DFT results

Formula; Space group; System; Method; Remark; Result; measured
orthorhombic Cd2SnO4; -; uniaxially strained by +2.25% along [001]; DD-RSH-CAM; -; calculated lowest direct band-gap energy E_dir 3.114 eV; -
Nb2Pd; I4/mcm, tetragonal; (001) biaxial strain, ε = -2.4%; MS2; -; density of states within about 0.2 eV of the Fermi energy 1.105 states/eV per atom; -
NaBiTi2O6; Pmm2; -; TASK; -; calculated bandgap energy 3.77 eV; Bi0.5Na0.5TiO3 (rhombohedral perovskite, R3c): band gap = 3.07 eV (powder, UV-vis absorption)
L11 PtCu; R-3m; +3% biaxial strain in the (11-20) plane; DFT (r2SCAN); without LO-TO splitting; maximum zone-center phonon frequency (no LO-TO splitting) 203 cm⁻¹; -
Nb5Ag; P4/mmm, tetragonal; -; hybrid DFT (HSE06); -; softest optical mode frequency at q = 0 (negative if unstable) 49.17 cm⁻¹; -
Ba5In; P4/mmm, tetragonal; (100) biaxial strain, ε = +1.2%; DFT (PBEsol); -; "density of states within about 0.2 eV of the Fermi energy 1.500 states/eV per atom; strain energy 1.113 meV per atom; mean biaxial stress (tension positive) 0.294 GPa"; -
wurtzite CdSe; P63mc; -; PBEsol+D3; -; calculated bandgap energy 0.79 eV; band gap = 1.75 eV (n-type)
Mn2RhB2; Cmmm, orthorhombic; under +4.5% shear between [010] and [001]; r2SCAN-L; -; "density of states within about 0.2 eV of the Fermi energy 0.469 states/eV per atom; degree of spin polarisation around E_F -6.35 %; max. atomic spin moment m_s 2.866 Bohr magnetons"; -
Ta2MnFeRu4; I4/mmm, tetragonal; -; PBEsol+SOC; -; "density of states within about 0.2 eV of the Fermi energy 0.843 states/eV per atom; max. atomic spin moment m_s 3.300 Bohr magnetons; max. abs. orbital moment on a single atom 0.096 Bohr magnetons"; -
ordered Rb0.5K0.5NbO3; I4mm, tetragonal; -; r2SCAN+rVV10; -; ΔE_f -2.79 eV atom⁻¹; -
ordered Cd0.2Zn0.8Se0.8Te0.2; R3m, rhombohedral; -; Stillinger-Weber (force field); -; "modulus of rigidity (Hill average) 28.92 GPa; modulus of elasticity (Hill average) 76.01 GPa; elastic constant C11 125.3 GPa; elastic constant C12 55.77 GPa; elastic constant C13 41.45 GPa; elastic constant C33 95.12 GPa"; -
MgAl2Se4; R-3m; -; DFT-LDA; doubtful: it includes the strain energy of another functional's geometry; ΔE_f -0.98 eV atom⁻¹; -